Calculated properties

Task: estimate the r²SCAN result for ScGa2AlO6 (scandium gallium aluminum oxide) [P-6m2].
Answer: hole mass (harmonic mean over directions) 0.800 m_e

Task: estimate the r²SCAN result for SrCaRu2O6 (strontium calcium ruthenium oxide) [I-42m] (-0.8% biaxial strain in the (001) plane).
Answer: spin polarisation near the Fermi level -94.76 %, largest spin moment on one atom 1.428 μB, energy relative to the unstrained cell 1.762 meV/atom and mean in-plane stress, positive in tension -2.670 GPa

Q: What does r²SCAN give for Ta2NbCN2 [P3m1] (remark: doubtful: it includes the strain energy of another functional's geometry)?
A: The formation energy is -1.03 eV per atom.

Q: What does DFT-LDA give for TaNb2C3 [Immm] (+2% biaxial strain in the (001) plane)?
A: The lowest optical phonon at the zone centre (negative if imaginary) is 136.1 cm⁻¹.

Task: estimate the DFT-LDA result for AlGa2Sb3 (aluminum gallium antimonide) [P3m1].
Answer: volume 28.0 Å³ per atom

Task: estimate the GGA-PBE result for Ge3N4 [I-43d] (-2.25% biaxial strain in the (110) plane, other dimensions held).
Answer: mean in-plane stress, positive in tension -10.71 GPa

Q: What does r²SCAN give for Hf3Nb2C5 (hafnium niobium carbide) [I4/mmm]?
A: The density of states within about 0.2 eV of the Fermi level is 0.254 states/eV per atom.

Q: What does LAK give for the Ni-Cu-Al compound Ni2Cu3Al3 [P-6m2]?
A: The density of states within about 0.2 eV of the Fermi level is 0.483 states/eV per atom.

Task: estimate the PET-OMat-S (machine-learned potential) result for TiRuNiSi2 (titanium ruthenium nickel silicide) [I-4m2].
Answer: formation energy -0.57 eV per atom

Task: estimate the PET-OMat-S (machine-learned potential) result for CeFeRuP2 (cerium iron ruthenium phosphide) [I-4m2].
Answer: volume 15.4 Å³ per atom

Q: What does CHGNet 0.3.0 (machine-learned potential) give for Mn6O [P-31m] (+0.5% uniaxial strain along [0001]) (remark: doubtful: it relaxed to a cell whose proportions differ from the given one's by over 8%)?
A: The volume is 10.3 Å³ per atom.

Task: estimate the HSE06@PBE result for GaAlN2 (gallium aluminum nitride) [P3m1].
Answer: calculated band gap 4.11 eV

Q: What does HSEsol give for WMo2Si6 (tungsten molybdenum silicide) [C222] (+1.5% biaxial strain in the (010) plane, other dimensions held)?
A: The calculated smallest direct gap is 1.074 eV.

Q: What does DFT-LDA give for a free-standing 2D crystal of InSe (indium selenide) (-0.75% biaxial strain in its plane)?
A: The electron affinity is 4.76 eV.

Task: estimate the GGA-PBE result for SnSi3 (tin silicide) [P-4m2] (+2.25% uniaxial strain along [110]) (remark: without LO-TO splitting).
Answer: highest zone-center phonon 434 cm⁻¹

Task: estimate the GGA-PBEsol result for Nb3TiO8 (niobium titanium oxide) [P2/m].
Answer: lattice constant a 4.822 Å, lattice constant b 2.919 Å, lattice constant c 9.635 Å, density 5.566 g/cm³, mean distance to the nearest neighbour 1.991 Å and β of the conventional cell 90.68 °

Q: What does GGA-PBE give for Zn4SSe2Te [P3m1] (+1.6% biaxial strain in the (0001) plane)?
A: The volume is 24.7 Å³ per atom.

Q: What does GGA-PBE give for Lu3V3Sb4 (lutetium vanadium antimonide) [I-43d]?
A: The lattice constant a is 10.01 Å.

Task: estimate the GGA-PBEsol result for BaPbSn2O6 [Amm2].
Answer: electron effective mass 0.23 electron masses

Q: What does GGA-PBEsol give for Fe4Co3Ni [Cmmm]?
A: The formation energy is 0.01 eV per atom.

Q: What does EAM (force field) give for the Au-Cu-Al compound Au2CuAl [I-4m2]?
A: The volume is 15.7 Å³ per atom.

Task: estimate the GGA-PBEsol result for Al2PAs [R3m] (+2.4% biaxial strain in the (0001) plane, other dimensions held).
Answer: energy relative to the unstrained cell 14.21 meV/atom and mean in-plane stress, positive in tension 4.223 GPa

Q: What does revPBE give for GeSiO4 [Cmmm] (+1% biaxial strain in the (100) plane)?
A: The calculated smallest direct gap is 2.490 eV.

Task: estimate the PBE+D3(BJ) result for α-GaPO4 [P3121] (remark: doubtful).
Answer: hole mass (harmonic mean over directions) 6.724 m_e

Task: estimate the GFN1-xTB (tight binding) result for WMoS3Se [P3m1] (-1.6% biaxial strain in the (0001) plane) (remark: doubtful: it relaxed to a cell whose proportions differ from the given one's by over 8%).
Answer: calculated smallest direct gap 0.397 eV

Q: What does GGA-PBE give for Rb2N2O3Se2S [Pm] (+0.8% biaxial strain in the (001) plane) (remark: doubtful)?
A: The electron effective mass is 1.28 electron masses.

Q: What does GGA-PBEsol give for the V-Zn-Al compound VZn2Al [P4/mmm] (-2% biaxial strain in the (100) plane)?
A: The density of states within about 0.2 eV of the Fermi level is 0.324 states/eV per atom, the mean Fermi velocity is 4.500 10⁵ m/s, the energy relative to the unstrained cell is 10.60 meV/atom and the mean in-plane stress, positive in tension is -5.893 GPa.

In the lab, GeMnO3 (Pbca) shows a volume of 12.07 Å³/atom (diffraction).
Q: What does rev-vdW-DF2 give for GeMnO3 [R-3]?
A: The volume is 13.1 Å³ per atom.

Q: What does GGA-PBE give for ZrTi3O8 (zirconium titanium oxide) [C222] (-2.4% uniaxial strain along [001], other dimensions held)?
A: The calculated smallest direct gap is 2.343 eV.

Task: estimate the GGA-PBEsol result for the Ni-Au-Sn compound NiAuSn8 [C222] (+2% biaxial strain in the (001) plane) (remark: doubtful).
Answer: energy relative to the unstrained cell 7.283 meV/atom

Task: estimate the PET-OMat-S (machine-learned potential) result for the Ta-Ru-Al compound TaRu2Al [P4/mmm] (+1.8% shear strain between [100] and [001]) (remark: without LO-TO splitting).
Answer: highest zone-center phonon 352 cm⁻¹

Task: estimate the r2SCAN+D3(BJ) result for WMo3S6Te2 [Imm2] (+3% biaxial strain in the (010) plane, other dimensions held).
Answer: energy relative to the unstrained cell 25.75 meV/atom and mean in-plane stress, positive in tension 6.657 GPa